ScNbPTe$_{2}$ (space group R3m, #160); PBE+D3(BJ); ΔE$_{f}$ -0.91 eV atom⁻¹
GaAlSb$_{2}$(11$\bar{2}$0) (space group R3m, #160), 6.6-Å-thick slab; PBE+D3(BJ); VBM depth below vacuum 4.74 eV
θ-Al2O3 (space group C2/m); DFT (PBE); calculated direct gap E$_{g}$,dir 4.735 eV [measured: Al2O3 (R-3c): band gap 8.8 eV]
RhPtPb$_{4}$ (space group I422, #97); PET-OMat-S (machine-learned potential); single-crystal elastic constant C44 12.40 GPa; Poisson's ratio (Voigt–Reuss–Hill average) 0.387; longitudinal sound speed in the polycrystalline material 2.756 km s⁻¹; transverse sound velocity v$_{t}$ of the polycrystalline aggregate 1.182 km s⁻¹; θ$_{D}$ from elastic constants 138.3 K
sanmartinite (zinc tungstate), (010)-oriented surface, 17.5-Å-thick slab; DFT (PBE); electron affinity (EA) 4.24 eV
β-germanium nitride(0001), 6.2-Å-thick slab; DFT (PBE); VBM depth below vacuum 6.19 eV
GeSn$_{3}$Si$_{2}$N$_{8}$ (space group C2, #5), neutral missing Sn atom (v$_\text{Sn}$) (site 2 of 2), 28-atom host supercell; DFT-LDA; total spin magnetic moment of the cell 4 μ_B; max. atomic spin moment m$_{s}$ 0.823 μ_B
NaCl-type thallium bromide(001), 13.5-Å-thick slab; r²SCAN+SOC (remark: doubtful: it includes the strain energy of another functional's geometry); γ$_{surf}$ 0.09 J m⁻²
TiNbO$_{4}$(100) (space group Cmmm, #65), 6.7-Å-thick slab; optB88-vdW; vacuum work function 5.06 eV
HfZrSe$_{4}$ (space group P2$_{1}$/m, #11), free-standing 2D crystal, 2-layer; HSE06@PBE (remark: doubtful: the step to a band edge, which was taken from another method's bands, may not hold here); calculated direct gap E$_{g}$,dir 1.169 eV
tetragonal molybdenum disilicide(001), 15.6-Å-thick slab; DFT-LDA; N(E) within ~0.2 eV of E$_{F}$ 0.251 states/eV per atom
TiSi (space group Cmmm), Ge substituting for Si, 25% Ge; LAK; N(E) within ~0.4 eV of E$_{F}$ 0.530 states/eV per atom